Simulation summary

With r²SCAN+rVV10, we obtain for the copper mercury tin telluride Cu2HgSnTe4 [No. 31] a bulk modulus of 51 GPa.
With HSE06 hybrid DFT, we obtain for Al2PBr3 [No. 122] a calculated least direct gap of 3.88 eV.
Calculations on the barium indium oxide Ba3In2O6 [No. 167] with r2SCAN meta-GGA yield a volume of 16.7 Å³ per atom. In experiments on Ba3In2O6 (I4/mmm), the volume is 17.29 Å³/atom (diffraction).
With HSE06 hybrid DFT, we obtain for Gd2O3 [P63mc] a calculated least direct gap of 5.32 eV. In experiments on Gd2O3 (C2/m), the optical gap is 5.1 eV (roughly, at an unstated temperature, by electron energy-loss spectroscopy, on a thinned polycrystal).
Calculations on La3Mg4Cd4Hf2Ta3O24(10-1) surface [No. 1] with r2SCAN meta-GGA yield a surface energy of 1.28 J/m².
Calculations on the cadmium indium zirconium sulfide CdIn2Zr2S8 [No. 44] with HSE06 hybrid DFT yield a calculated band gap of 2.11 eV.
Calculations on TiMo3Co3NiSi4 [Pm] with r2SCAN meta-GGA yield a bulk modulus of 258 GPa.
Calculations on the potassium titanium telluride K2Ti3Te4 [No. 12] with r²SCAN+rVV10 (remark: the magnetic order is undecided) yield a magnetic moment of 0.00 μB per atom.
With r²SCAN+rVV10, we obtain for Ir4As3Se5 [No. 146] a density of 10.84 g/cm³, a cohesive energy of 4.96 eV/atom and a states at Fermi level of 0.193 per eV per atom.
With r²SCAN+U, at the ground state's structure, we obtain for Sr3AlO4F [No. 140] an estimated depth of Ce³⁺'s 5d level below the conduction band of 1.20 eV.
Calculations on Li2Te7 [P-3m1] with r²SCAN+D4 yield a magnetic moment of 0.00 μB per atom.
Calculations on TiTeO5 [No. 14] with r²SCAN+rVV10 yield a volume of 11.0 Å³ per atom.
Calculations on TlCuSc2SeS3 [No. 10] with r²SCAN+rVV10 yield a bulk modulus of 65 GPa.
Calculations on intermetallic Nb2CoAl3 [No. 123] with r2SCAN meta-GGA yield a volume of 14.9 Å³ per atom.
Calculations on the (201) surface plane of magnesium ruthenium boride MgRuB2 [No. 62] with r2SCAN meta-GGA yield a surface energy of 1.92 J/m².
Calculations on Rb7Ce3GdMnS12(132) surface [No. 5] with r²SCAN+rVV10 (remark: may be polar) yield a surface energy of 0.45 J/m².
Calculations on Mo3OS5 [Cm] with r2SCAN meta-GGA yield a shear modulus of 28 GPa and a Young's modulus of 69 GPa.
Calculations on chalcopyrite-type ZnSnP2(101) surface with r²SCAN+rVV10 yield a surface energy of 0.94 J/m².
Calculations on Zr2GeAs [No. 63] with r2SCAN meta-GGA yield a calculated band gap of 0.00 eV.
With r2SCAN meta-GGA, we obtain for the zirconium manganese germanide Zr2Mn3Ge [No. 194] a magnetic moment of 0.00 μB per atom.
With HSE06 hybrid DFT, we obtain for orthorhombic CaTiO3 [Pnma] a calculated least direct gap of 3.92 eV. Experimentally, CaTiO3 (Pnma) has a smallest direct gap of 3.5 eV (orthorhombic perovskite, Gamma-Gamma, approximate).
Calculations on the niobium rhenium oxide NbReO6 [No. 2] with r²SCAN+rVV10 yield a density of 6.33 g/cm³, an energy above competing phases of 72 meV/atom and a cohesive energy of 6.13 eV/atom.
With r²SCAN+rVV10, we obtain for ferroelectric LiTaO3 a formation energy of -2.99 eV per atom. As measured, LiTaO3 (R3c) has a formation enthalpy of -1416 kJ/mol, or -2.935 eV/atom (rhombohedral, powder, 298 K, oxide melt solution calorimetry with thermochemical cycle).
With r2SCAN meta-GGA, we obtain for Zr36Ni11N12I(001) surface [No. 25] (no spin) a surface energy of 1.98 J/m².